Calculated properties

Task: estimate the DD-PBE0 result for FrAgCu2Se2 (C2/m) (-2% biaxial strain in the (010) plane).
Answer: calculated smallest direct gap 3.112 eV

Task: estimate the r²SCAN result for TlK2InCl4 (P2/m, No. 10).
Answer: mean electron effective mass 0.50 electron masses

Q: What does rSCAN give for Ba4Zn2As3P (Cm, No. 8)?
A: The calculated smallest direct gap is 1.014 eV.

Q: What does r²SCAN give for ZnGeAs2 (P-4m2)?
A: The calculated band gap is 0.00 eV.
Experiment gives ZnGeAs2 (chalcopyrite, I-42d) a band gap of 1.15 eV (at Γ).

Task: estimate the PET-OMAD-S (machine-learned potential) result for AlB3P4 (Cm).
Answer: volume 13.6 Å³ per atom

Task: estimate the r²SCAN50 result for ZrSn3S7Se (P3m1).
Answer: calculated smallest direct gap 4.423 eV

Q: What does HSE06 give for zinc blende InP (F-43m, No. 216) (+1% (110) biaxial strain)?
A: The volume is 26.0 Å³ per atom.
Experiment gives unstrained InP (F-43m) a volume of 25.03 Å³/atom (diffraction).

Q: What does PBEsol give for B4P2BiSb (P-4m2, No. 115)?
A: The lowest optical phonon at the zone centre (negative if imaginary) is 87.56 cm⁻¹.

Q: What does PBEsol give for InBi (P63mc)?
A: The transverse speed of sound in a polycrystal is 1.420 km/s and the elastic Debye temperature is 141.0 K.
Experimentally, InBi (P4/nmm) has a Debye temperature of 120 K (single crystal, calorimetric, adiabatic heat-pulse calorimetry).

Q: What does LDA give for Ba2Ag5BiSe5S (Cm, No. 8) (remark: doubtful: it includes the strain energy of another functional's geometry)?
A: The formation energy is -0.68 eV per atom.

Q: What does HSE06 give for 2H delafossite AgAlO2?
A: The calculated band gap is 2.87 eV.
As measured, AgAlO2 (Pna21) has an optical gap of 2.95 eV (at an unstated temperature, on a powder).

Q: What does evGW@r²SCAN give for AgHg2ScSe4 (I-42m, No. 121)?
A: The calculated band gap is 1.68 eV.